First-principles data

Experiment gives unstrained As2 S1 Se2 (amorphous) an optical gap of 1.94 eV. PBE0-1/3 predicts that As2 S1 Se2 (R-3m, #166) (biaxially strained by -1.5% in the (0001) plane) has a computed band gap of 1.77 eV.
DFT-HSE06 predicts that Ag3As11 (Cm) (+1% biaxial strain in the (001) plane) (remark: doubtful: a label or description may not fit the structure that was computed) has a mean in-plane stress, positive in tension of 0.685 GPa.
DFT-PBEsol predicts that CaIn2Bi (C2/m) has a density of states within about 0.4 eV of the Fermi level of 0.446 states/eV per atom.
DFT (LDA) gives SrSb3 (C2/m) a density of states within about 0.2 eV of the Fermi level of 0.133 states/eV per atom.
DFT-PBEsol gives TiHfNi (Fmmm) a formation energy of -0.29 eV/atom.
DFT-r2SCAN predicts that Ga2 Os1 (I4/mmm, #139) has a density of 12.97 g/cm³, a mean distance to the nearest neighbour of 2.642 Å, a lattice constant a of 3.208 Å, a lattice constant c of 8.202 Å and a mean distance from the Ga site to its 14 nearest neighbours of 2.822 Å.
DFT-r2SCAN gives TlSe-type InGaTe<sub>2</sub> (remark: without LO-TO splitting) a highest zone-center phonon of 226 cm-1.
Measurements on unstrained MgSiN2 (wurtzite-type superstructure, orthorhombic, Pna21) find a band gap of 5.6 eV (powder, X-ray absorption and emission spectroscopy). DFT (LDA) gives chalcopyrite MgSiN<sub>2</sub> (+3% (001) biaxial strain, out-of-plane dimension fixed) a computed band gap of 3.38 eV.
DFT-HSE06 gives Al1 Li2 S2 Se2 Y1 (C2, #5) (remark: doubtful: two programs disagree under PBEsol) a lattice constant a of 12.51 Å.
DFT-r2SCAN gives Ag3 Hf2 Rh1 (P4mm, #99) a density of states within about 0.2 eV of the Fermi level of 0.563 states/eV per atom.
In the lab, InAs0.50Sb0.50 (alloy, zinc blende, F-43m) shows a band gap of 0.11 eV (film, 5 K, magneto-infrared transmission). DFT-HSE06 predicts that As1 In2 Sb1 (P3m1, #156) has a computed band gap of 0.00 eV.
In the lab, CuSbS2 (orthorhombic chalcostibite, Pnma) shows a highest zone-centre phonon of 332 cm⁻¹ (film, Raman spectroscopy). DFT-r2SCAN predicts that chalcostibite CuSbS<sub>2</sub> (Pnma, #62) (+1.2% [100] uniaxial strain) (remark: without LO-TO splitting) has a highest zone-center phonon of 339 cm-1.
DFT-PBEsol predicts that Ag4 Te4 Ti1 (I-42m, #121) has an electron effective mass of 0.99 m_e.
optB86b-vdW gives Al1 Ni2 Sc1 (P4/mmm, #123) a computed band gap of 0.00 eV.
MVS predicts that Au1 Ca1 Rb1 S2 (Cmme, #67) has a hole mass (harmonic mean over directions) of 1.429 m_e.
PET-MAD-S 1.6 (machine-learned potential) predicts that NiAs-type SnCu (P6<sub>3</sub>/mmc, #194) (biaxially strained by +2% in the (0001) plane) has a lowest optical phonon at the zone centre (negative if imaginary) of 92.48 cm⁻¹.
DFT-r2SCAN gives MgMoN2 (P63/mmc) (+1% biaxial strain in the (0001) plane) an energy relative to the unstrained cell of 4.001 meV/atom and a mean in-plane stress, positive in tension of 6.869 GPa.
DFT-PBEsol gives Mo5 Ti1 (P2/m, #10) a density of states within about 0.4 eV of the Fermi level of 0.522 states/eV per atom.
DFT-r2SCAN gives 1:2 ordered perovskite Ba<sub>3</sub>CaTa<sub>2</sub>O<sub>9</sub> (sheared by +4.5% between the [1-100] and [11-20] axes) a mean distance to the nearest neighbour of 2.165 Å, a shortest distance from Ca to its first shell of neighbours of 2.231 Å and a longest distance from Ca to its first shell of neighbours of 2.309 Å.
SG4 predicts that Hg2Cd4TeSSe4 (Cm) has a computed band gap of 0.00 eV.
DFT-HSE06 predicts that Co1 Sc3 (P6<sub>3</sub>/mmc, #194) (in the unit cell of Sc<sub>3</sub>Sn) has a computed band gap of 0.00 eV.
vdW-DF-C09 predicts that YSeCl (F-43m) has an electron effective mass of 0.69 m_e.
DFT-PBEsol predicts that Ru2 Ta2 W1 (I4mm, #107) has a lowest optical phonon at the zone centre (negative if imaginary) of 36.38 cm⁻¹.
DFT-r2SCAN gives Hf1 O1 (P-62m, #189) a volume of 12.4 Å³/atom.
DFT-PBEsol predicts that Hf1 N1 Sc2 Zn1 (P4/mmm, #123) has a lowest optical phonon at the zone centre (negative if imaginary) of 118.1 cm⁻¹, a resistivity from phonons at 300 K (in the basal plane) of 27.75 μΩ cm, a resistivity from phonons at 300 K (along c) of 19.21 μΩ cm, an electron-phonon coupling constant λ of 0.210 and an electrons' mean free path at 300 K of 8.844 nm.
SG4 gives Se1 Sr2 Te1 (R3m, #160) an energy relative to the R-3m structure of 66.17 meV/atom.
EAM (force field) gives W5Ti3 (P-4m2) (remark: without LO-TO splitting) a highest zone-center phonon of 398 cm-1.
SevenNet-l3i5 (machine-learned potential) predicts that NbB4 (P63/mmc) has a volume of 9.1 Å³/atom.
optB88-vdW predicts that Pt1 Zn3 (P-6m2, #187) has an elastic Debye temperature of 223.5 K.
Experimentally, Al2 Se3 (Cc) has a volume of 24.63 Å³/atom (diffraction). DFT-PBEsol gives Al2 Se3 (Imm2, #44) a volume of 24.6 Å³/atom.
DFT-PBEsol gives Br2 Cl1 Tl3 (P-3m1, #164) a static dielectric constant of 19.3.
DFT-r2SCAN predicts that B3 Ga1 In1 P5 (Cm, #8) has a density of 3.974 g/cm³, a mean distance to the nearest neighbour of 2.087 Å, a lattice constant a of 18.22 Å, a lattice constant b of 3.468 Å, a lattice constant c of 5.123 Å and a β of the conventional cell of 106.3 °.